ferroelectric LiTaO3 in R3c, started as R3c
functional: MACE-MPA-0 (machine-learned potential)
V/N: 10.9 Å³/atom
experiment: volume 10.57 Å³/atom (293 K, diffraction)

ordered Sn0.5Ge0.5 in #216
functional: PET-OMAD-S (machine-learned potential)
remark: without LO-TO splitting
highest-frequency Γ mode without LO–TO splitting: 227 cm-1